Q: What does GGA-PBE give for KBBF (KBe2BO3F2) (-2.25% biaxial strain in the (0001) plane)?
A: The static dielectric constant κ is 5.3.

Q: What does PET-OMAD-S (machine-learned potential) give for KNO3 phase IV in Pnma, orthorhombic (+2% biaxial strain in the (001) plane)?
A: The strain energy is 1.056 meV atom⁻¹ and the mean biaxial stress (tension positive) is 0.519 GPa.

Task: estimate the GGA-PBE result for tetragonal MnFePtPd in P4mm, tetragonal.
Answer: density of states within about 0.4 eV of the Fermi energy 0.837 states/eV per atom and largest local spin magnetic moment μ_spin 3.826 μ_B

When Cu (Fm-3m) is measured, the volume is 11.81 Å³/atom (diffraction).
Task: estimate the GGA-PBE result for Cu in Fm-3m.
Answer: mean atomic volume 12.1 Å3/atom

Q: What does GGA-PBEsol give for tetragonal Cd2SSe in P-4m2, tetragonal (P-4m2 order with 67% unlike pairs)?
A: The mean atomic volume is 26.5 Å3/atom.

Task: estimate the PET-OMat-S (machine-learned potential) result for cubic BAs (-2.4% biaxial strain in the (001) plane, other dimensions held).
Answer: strain energy 17.27 meV atom⁻¹ and mean biaxial stress (tension positive) -8.621 GPa

Q: What does GGA-PBEsol give for rhombohedral InSbSe2Te in R3m, rhombohedral (remark: doubtful: the gap is so narrow that the bands may be inverted)?
A: The electron effective mass m* is 0.19 m0.

Q: What does MACE-MPA-0 (machine-learned potential) give for orthorhombic YAlO3 in Imma, orthorhombic (+2% biaxial strain in the (001) plane, other dimensions held)?
A: The strain energy is 9.824 meV atom⁻¹ and the mean biaxial stress (tension positive) is 7.237 GPa.

Q: What does GGA-PBE give for cubic HfTa3C4 in Pm-3m, cubic (+2% biaxial strain in the (111) plane)?
A: The unit-cell edge length a is 4.554 Å, the calculated density is 13.54 g/cm3, the nearest-neighbor distance averaged over all atoms is 2.277 Å, the minimum distance from Hf to its nearest neighbors is 2.277 Å, the distance from hafnium to the furthest atom in its first coordination sphere is 2.277 Å and the perpendicular strain ε_⊥ along the (111) normal is -1.330 %.

Task: estimate the HSE06@PBE result for rhombohedral AlGaF6 in R-3, rhombohedral.
Answer: theoretical smallest valence-to-conduction band gap at the same k-point 8.090 eV

Q: What does GGA-PBE give for monoclinic MoCrSi2 in P2_1, monoclinic (-0.8% biaxial strain in the (001) plane) (remark: doubtful)?
A: The net spin moment is 0.32 μB/atom.

When MgGeN2 (Pna21) is measured, the band gap is 4.28 eV (film, optical transmittance).
Task: estimate the HSE result for trigonal MgGeN2 in P3m1, trigonal (+4.5% shear strain between [1-100] and [0001]).
Answer: theoretical E_g 1.43 eV